Computed values

Crystal & Space group & System & lab value & Method & Result \\
\hline
intermetallic Mg$_2$PtZn & P6$_3$/mmc & - & - & DFT-r2SCAN & density 7.276 g/cm3; mean distance to the closest neighbouring atom 2.663 Å; a-axis lattice constant 4.418 Å; cell length c 8.348 Å; mean Zn-site bond distance (CN = 3) 2.550 Å \\
In$_2$B$_6$N$_5$P$_3$ & P3m1 & - & - & DFT-r2SCAN & density 4.541 g/cm3; mean distance to the closest neighbouring atom 1.753 Å; a-axis lattice constant 3.049 Å; cell length c 20.78 Å; avg. 1NN shell distance (In site) 2.069 Å \\
ordered Sn$_{0.25}$Si$_{0.75}$ & Pmm2 & - & - & DFT-r2SCAN & density 3.605 g/cm3; mean distance to the closest neighbouring atom 2.414 Å; a-axis lattice constant 4.014 Å; b 6.634 Å; cell length c 7.021 Å; average distance from Sn to its 4 nearest neighbors 2.615 Å \\
Sr$_4$Ba$_2$Se$_3$Te$_3$ & C2/m & - & - & DFT-r2SCAN & density 4.756 g/cm3; mean distance to the closest neighbouring atom 3.223 Å; a-axis lattice constant 8.102 Å; b 14.02 Å; cell length c 8.128 Å; β (conventional cell) 109.7 ° \\
intermetallic TaRh$_2$Ga & I4/mmm & - & - & DFT-r2SCAN & density 12.92 g/cm3; mean distance to the closest neighbouring atom 2.711 Å; a-axis lattice constant 4.005 Å; cell length c 7.312 Å; mean Ta-site bond distance (CN = 12) 2.752 Å \\
ordered In0.25Ga0.25Al0.5P & P3m1, no. 156 & - & - & DFT-r2SCAN & density 3.464 g/cm3; mean distance to the closest neighbouring atom 2.390 Å; a-axis lattice constant 3.931 Å; cell length c 12.98 Å; mean P-site bond distance (CN = 4) 2.418 Å \\
In$_2$Bi$_2$Sr$_3$BaS$_{10}$ & Cm & - & - & DFT-r2SCAN & density 4.854 g/cm3; mean distance to the closest neighbouring atom 2.672 Å; a-axis lattice constant 18.10 Å; b 4.092 Å; cell length c 12.64 Å; β (conventional cell) 90.58 ° \\
MgZnPbSnTe4 & P2/m & - & - & DFT-r2SCAN & density 6.585 g/cm3; mean distance to the closest neighbouring atom 3.005 Å; a-axis lattice constant 7.532 Å; b 4.334 Å; cell length c 7.577 Å; β (conventional cell) 109.2 ° \\
HfK$_2$F$_4$Br$_2$ & C2/m & - & - & DFT-r2SCAN & density 3.398 g/cm3; mean distance to the closest neighbouring atom 2.278 Å; a-axis lattice constant 15.82 Å; b 5.684 Å; cell length c 5.545 Å; β (conventional cell) 105.2 ° \\
Zr$_3$TaCN$_3$ & Pmm2 & - & - & DFT-PBEsol & density 9.087 g/cm3; mean distance to the closest neighbouring atom 2.241 Å; a-axis lattice constant 3.200 Å; b 4.530 Å; cell length c 6.412 Å; mean Ta-site bond distance (CN = 6) 2.239 Å \\
calcium zinc telluride (CaZn$_5$Te$_6$) & P$\bar{3}$1m & - & - & DFT-r2SCAN & density 6.213 g/cm3; mean distance to the closest neighbouring atom 2.891 Å; a-axis lattice constant 7.155 Å; cell length c 6.828 Å; average distance from Ca to its 6 nearest neighbors 3.062 Å; average distance from Zn to its 6 nearest neighbors 2.909 Å \\
intermetallic CuAuIn$_4$ & P4/mmm & - & - & DFT-r2SCAN & density 8.961 g/cm3; mean distance to the closest neighbouring atom 2.760 Å; a-axis lattice constant 4.546 Å; cell length c 6.455 Å; mean Cu-site bond distance (CN = 8) 2.746 Å \\
chalcopyrite NaPN$_2$ & I$\bar{4}$2d & - & a = 4.972, c = 6.976 Å (diffraction) & DFT-PBEsol & density 3.135 g/cm3; mean distance to the closest neighbouring atom 1.835 Å; a-axis lattice constant 4.974 Å; cell length c 7.020 Å; mean Na-site bond distance (CN = 4) 2.403 Å \\
ordered NbSe$_{0.75}$S$_{0.25}$ & P$\bar{6}$m2 & - & - & DFT-r2SCAN & density 7.625 g/cm3; mean distance to the closest neighbouring atom 2.551 Å; a-axis lattice constant 6.828 Å; cell length c 3.455 Å; average distance from S to its 6 nearest neighbors 2.462 Å; average distance from Se to its 6 nearest neighbors 2.681 Å \\
MgCuPdAu & Pmmm & - & - & DFT-r2SCAN & density 10.90 g/cm3; mean distance to the closest neighbouring atom 2.714 Å; a-axis lattice constant 3.718 Å; b 3.954 Å; cell length c 4.053 Å; mean Cu-site bond distance (CN = 12) 2.765 Å \\
Cs$_2$BrClF$_4$ & P2/m & - & - & DFT-r2SCAN & density 3.497 g/cm3; mean distance to the closest neighbouring atom 2.202 Å; a-axis lattice constant 5.722 Å; b 4.952 Å; cell length c 7.661 Å; β (conventional cell) 90.41 ° \\
hafnium copper sulfide (HfCu$_3$S$_4$) & I$\bar{4}$2m & - & - & DFT-r2SCAN & density 5.356 g/cm3; mean distance to the closest neighbouring atom 2.308 Å; a-axis lattice constant 5.350 Å; cell length c 10.77 Å; mean Hf-site bond distance (CN = 4) 2.408 Å \\
ordered TiS0.5Se0.5Te & P3m1, no. 156 & - & - & rVV10 & density 5.136 g/cm3; mean distance to the closest neighbouring atom 2.605 Å; a-axis lattice constant 3.657 Å; cell length c 12.89 Å; avg. 1NN shell distance (Ti site) 2.602 Å \\
intermetallic HfNb$_2$Mo$_3$ & Cmmm & - & - & DFT-r2SCAN & density 10.54 g/cm3; mean distance to the closest neighbouring atom 2.766 Å; a-axis lattice constant 4.631 Å; b 13.70 Å; cell length c 3.238 Å; mean Hf-site bond distance (CN = 8) 2.842 Å \\
BaRuN & P42/mmc & - & - & DFT-r2SCAN & density 6.694 g/cm3; mean distance to the closest neighbouring atom 2.222 Å; a-axis lattice constant 3.762 Å; cell length c 8.849 Å; mean Ru-site bond distance (CN = 2) 1.881 Å \\
Y2Ni2Sn & Immm & - & - & DFT-r2SCAN & density 6.928 g/cm3; mean distance to the closest neighbouring atom 2.664 Å; a-axis lattice constant 4.260 Å; b 5.599 Å; cell length c 8.317 Å; mean Ni-site bond distance (CN = 10) 2.871 Å \\
Cu$_4$MnMgSi$_2$S$_8$ & Pm & - & - & DFT-HSE06 & density 3.541 g/cm3; mean distance to the closest neighbouring atom 2.219 Å; a-axis lattice constant 6.199 Å; b 7.562 Å; cell length c 6.462 Å; β (conventional cell) 90.00 ° \\
Ir$_3$PtGe$_2$Si$_2$ & Amm2 & - & - & DFT-r2SCAN & density 13.97 g/cm3; mean distance to the closest neighbouring atom 2.486 Å; a-axis lattice constant 3.746 Å; b 5.990 Å; cell length c 10.31 Å; mean Ir-site bond distance (CN = 6) 2.530 Å \\
copper gallium silicide (Cu$_2$GaSi) & P4/mmm & - & - & DFT-r2SCAN & density 7.141 g/cm3; mean distance to the closest neighbouring atom 2.607 Å; a-axis lattice constant 2.646 Å; cell length c 7.470 Å; mean Cu-site bond distance (CN = 13) 2.718 Å \\
chalcopyrite GaLiSe$_2$ & - & - & a = 5.863, c = 10.732 Å (single crystal, 296 K, single-crystal X-ray diffraction); GaLiSe2 (Pna21): density 4.24 g/cm³ (single crystal, calculated from X-ray cell) & DFT-HSE06 & density 4.160 g/cm3; mean distance to the closest neighbouring atom 2.450 Å; a-axis lattice constant 5.870 Å; cell length c 10.87 Å; average distance from Se to its 4 nearest neighbors 2.482 Å \\
Al$_2$GaInSbAs$_3$ & Cm & - & - & DFT-r2SCAN & density 4.730 g/cm3; mean distance to the closest neighbouring atom 2.502 Å; a-axis lattice constant 13.76 Å; b 4.175 Å; cell length c 7.258 Å; β (conventional cell) 99.95 ° \\
MgPtCu2 & P4/mmm & - & - & DFT-r2SCAN & density 10.62 g/cm3; mean distance to the closest neighbouring atom 2.664 Å; a-axis lattice constant 3.768 Å; cell length c 3.816 Å; mean Pt-site bond distance (CN = 12) 2.676 Å \\
tantalum zirconium carbide (Ta$_3$ZrC$_4$) & P$\bar{6}$m2 & - & - & DFT-r2SCAN & density 12.30 g/cm3; mean distance to the closest neighbouring atom 2.240 Å; a-axis lattice constant 3.139 Å; cell length c 10.79 Å; mean Ta-site bond distance (CN = 6) 2.239 Å \\
Nb & Im-3m & +0.75% uniaxial strain along [001] & unstrained Nb (Im-3m): density 8.57 g/cm³ (at STP) & DFT-r2SCAN & density 8.548 g/cm3; mean distance to the closest neighbouring atom 2.862 Å; shortest center-to-vertex distance in the Nb coordination polyhedron 2.862 Å; longest Nb bond length in the first coordination shell 2.862 Å; average lateral strain -0.249 % \\
BaSrF2 & R-3m & - & - & DFT-r2SCAN & density 3.852 g/cm3; mean distance to the closest neighbouring atom 2.507 Å; a-axis lattice constant 4.443 Å; cell length c 19.90 Å; mean Sr-site bond distance (CN = 2) 2.439 Å \\
LaPO$_3$ & R3m & - & - & DFT-r2SCAN & density 4.596 g/cm3; mean distance to the closest neighbouring atom 1.748 Å; a-axis lattice constant 6.481 Å; cell length c 6.493 Å; mean P-site bond distance (CN = 3) 1.601 Å \\
intermetallic Pd$_5$PtCu$_2$ & I4/mmm & - & - & DFT-r2SCAN & density 12.56 g/cm3; mean distance to the closest neighbouring atom 2.645 Å; a-axis lattice constant 3.881 Å; cell length c 15.00 Å; average distance from Pt to its 12 nearest neighbors 2.773 Å; average distance from Pd to its 12 nearest neighbors 2.726 Å \\